Simulation summary

TiS3 (space group P21/m) by vdW-DF2 → volume per atom 20.8 Å3/atom [measured: volume = 18.12 Å³/atom (293 K, diffraction)]
Al₂MnO₄ spinel by r2SCANh → E_f -3.00 eV/atom [measured: formation enthalpy = -501.4 kcal/mol (spinel, 298 K)]
Ag₃O₄P (space group P4̄3n), geometry optimized with r2SCAN by LC-ωPBE → calculated energy band gap 7.33 eV
orthorhombic GaLiSe₂ by optB88-vdW → volume per atom 23.8 Å3/atom [measured: volume = 22.98 Å³/atom (diffraction)]
barium yttrium indium selenide (Ba₂YInSe₅) (space group Cmc2₁), at the r2SCAN+rVV10 geometry by r2SCAN with spin-orbit coupling → calculated E_g^dir 1.51 eV [measured: band gap = 2.31 eV (powder, diffuse reflectance)]
BiP₂S₇Tl₂ (space group C2/c) by SCAN → E_f -0.44 eV/atom
yttrium gallium oxide (Y₃Ga₅O₁₂) (space group Ia3̄d) by DFT (PBEsol) → E_f -2.64 eV/atom
B₃Ca₅FO₉ (space group Cm), geometry optimized with r2SCAN by G₀W₀@r2SCAN → calculated energy band gap 7.32 eV
cubic F₃MnRb by r2SCAN+D3 (remark: in its own antiferromagnetic order) → magnetic moment 0.00 μ_B/atom
post-perovskite CaIrO₃ by rev-vdW-DF2 → unit-cell parameter a 3.187 Å, cell length b 9.751 Å, c-axis lattice parameter 7.295 Å [measured: a = 3.147, b = 9.866, c = 7.302 Å (diffraction, on the paper's own axes)]
Ba₂O₇Si₂Zn (space group C2/c) by revPBE → ε_s 11.2 [measured: static permittivity = 7 (polycrystal, microwave measurement)]
GaGd₄S₉Sb (space group Aea2) by HSE06 hybrid DFT → Gd spin moment 6.99 μB